Computed values

NaCl-type LuN
functional: rev-vdW-DF2
cell length a: 4.737 Å
lab value: a = 4.76 Å

delafossite CuGaO2 in R-3m
functional: r2SCAN+rVV10
cell length a: 2.954 Å
cell length c: 17.128 Å
lab value: a = 2.977, c = 17.171 Å (delafossite)

tetragonal ZnF₂
functional: rev-vdW-DF2
cell length a: 4.747 Å
cell length c: 3.161 Å
lab value: a = 4.703, c = 3.133 Å (tetragonal)

VCl3 in R-3
functional: DFT (r2SCAN)
cell length a: 6.119 Å
cell length c: 18.121 Å
lab value: a = 6.045, c = 17.45 Å (hexagonal, 298 K)

antifluorite K₂O in Fm3̄m, cubic
functional: r2SCAN+rVV10
cell length a: 6.323 Å
lab value: a = 6.449 Å (antifluorite)

Heusler Ru₂MnSi
functional: BEEF-vdW
cell length a: 5.925 Å
lab value: a = 5.887 Å (L21, 298 K)

Na₃VB₆O₁₃ in P2₁2₁2₁, orthorhombic
functional: B3LYP
remark: it relaxed far from the starting structure
cell length a: 7.738 Å
cell length b: 10.329 Å
cell length c: 12.846 Å
lab value: a = 7.736, b = 10.188, c = 12.57 Å (273 K, diffraction, on the paper's own axes)

BaTiSi3O9 in P-6c2
functional: MS2
cell length a: 6.647 Å
cell length c: 9.795 Å
lab value: a = 6.6, c = 9.71 Å (benitoite)

CaIrO3 in Cmcm
functional: RPBE
cell length a: 3.229 Å
cell length b: 9.994 Å
cell length c: 7.408 Å
lab value: a = 3.145, b = 9.864, c = 7.298 Å (295 K, synchrotron powder X-ray diffraction, on the paper's own axes)

fluorite-type LaH₂
functional: DFT-PBE
cell length a: 5.661 Å
lab value: a = 5.646 Å (diffraction)

hardystonite (Ca₂ZnSi₂O₇)
functional: r2SCAN+rVV10
cell length a: 7.782 Å
cell length c: 4.971 Å
lab value: a = 7.823, c = 5.013 Å (hardystonite)

perovskite KMgF₃
functional: r2SCAN-L
cell length a: 3.978 Å
lab value: a = 3.989 Å (cubic perovskite)

LaCu₂ in P6/mmm, hexagonal
functional: LAK
cell length a: 4.405 Å
cell length c: 3.941 Å
lab value: a = 4.346, c = 3.807 Å (AlB2 type, X-ray powder diffraction)

MAX-phase V₂GeC
functional: vdW-DF-cx
cell length a: 2.981 Å
cell length c: 12.061 Å
lab value: a = 3, c = 12.25 Å (MAX phase)

type-I clathrate Ba₄Au₃Ge₂₀
functional: AM05
cell length a: 10.791 Å
lab value: a = 10.799 Å (diffraction)

spinel HgCr₂Se₄
functional: revPBE+D3
remark: D3 may have made this false
cell length a: 10.661 Å
lab value: a = 10.753 Å (spinel, 298 K)